BLYP predicts that famatinite Cu3SbS4 (I-42m) has a V/N of 21.9 Å³ per atom. Experiment gives Cu3SbS4 (I-42m) a volume of 19.55 Å³/atom (diffraction).

DFT-PBEsol predicts that In3Al4P7 (R3m) has a V/N of 22.5 Å³ per atom.

DFT-PBEsol gives Hf2RuSi2 (Immm) a V/N of 16.0 Å³ per atom.

MACE-MPA-0 (machine-learned potential) gives silver metaborate (Cc) (remark: doubtful: it relaxed to a cell whose proportions differ from the given one's by over 8%) a V/N of 16.6 Å³ per atom.

DFT-r2SCAN gives LiCa2PSe (P4/mmm) (-4.5% biaxial strain in the (001) plane) a V/N of 24.0 Å³ per atom.

vdW-DF-C09 gives SrCu2O3 (Cmmm) (at 15 GPa) a V/N of 11.5 Å³ per atom.

DFT-r2SCAN predicts that K2SCl6 (C2/m) has a V/N of 25.8 Å³ per atom.

vdW-DF-C09 predicts that Al2BiSbO8 (Immm) has a V/N of 11.1 Å³ per atom.

r2SCAN-L gives YIn4N5 (I-4m2) a V/N of 16.3 Å³ per atom.

DFT-HSE06 predicts that BaInO3 (Pm-3m) has a V/N of 14.8 Å³ per atom.

DFT-PBEsol gives Zr2CoSi2 (C2/m) (-0.8% uniaxial strain along [010]) a V/N of 15.6 Å³ per atom.

r2SCAN+D4 gives RbAcTe2 (P6_3/mmc) a V/N of 43.5 Å³ per atom.

vdW-DF3-opt2 gives TlHF2 (R-3m) (-1% uniaxial strain along [0001]) a V/N of 19.5 Å³ per atom.

DFT-PBEsol gives ZrTa2Rh9 (P-3m1) (+1% uniaxial strain along [11-20]) a V/N of 14.5 Å³ per atom.

GFN1-xTB (tight binding) gives Ga3BP4 (R3m) a V/N of 20.0 Å³ per atom.

PET-MAD-S 1.6 (machine-learned potential) predicts that wurtzite magnesium telluride (-1.5% biaxial strain in the (0001) plane) has a V/N of 33.2 Å³ per atom. Experimentally, unstrained MgTe (P63mc) has a volume of 33.00 Å³/atom (diffraction).